HfSnS2Te2 [P2/m], isolated sheet, 2 layers by DFT (LDA) (remark: doubtful) => work function 5.64 eV
Ir2Rh [P-3m1], (10-10) facet, 9.3 Å film by DFT (PBEsol) => surface energy γ 3.12 J/m^2
roquesite (CuInS2) by DFT (r2SCAN) => ΔEf -0.66 eV atom⁻¹; vs observed: formation enthalpy = -221.7 kJ/mol, or -0.5744 eV/atom
KBiSTe [R3m], (11-20) facet, 6.4 Å film by GW (G0W0 from r²SCAN) => calculated E_gap 2.70 eV